Calculated properties

monoclinic Mg₂CuGaSe₄ in C2
functional: PBEsol
average volume per atom: 23.7 Å³ per atom

rhombohedral In₄AlP₄Sb in R3m, +0.5% uniaxial deformation along [0001]
functional: mBEEF
average volume per atom: 26.4 Å³ per atom

GdAlH6 in R-3m
functional: SevenNet-l3i5 (machine-learned potential)
average volume per atom: 8.6 Å³ per atom

monoclinic C₁₈H₁₀Cl₂N₂O₄ in P2₁/c, pressurized to 3 GPa
functional: HSE06+D3(BJ)
average volume per atom: 8.9 Å³ per atom
measured: C18H10Cl2N2O4 (P21/c) at ambient pressure: volume = 10.73 Å³/atom (300 K, diffraction)

hexagonal Pt₂Si₃ in P6₃/mmc
functional: SevenNet-l3i5 (machine-learned potential)
average volume per atom: 16.3 Å³ per atom

Ag2AuIn in P4/mmm
functional: AM05
average volume per atom: 17.7 Å³ per atom

PbHfN2O8 in P-3
functional: MACE-MPA-0 (machine-learned potential)
average volume per atom: 12.2 Å³ per atom

rhombohedral Ba₂MnIn₂O₆ in R3̄m
functional: PBEsol
average volume per atom: 16.4 Å³ per atom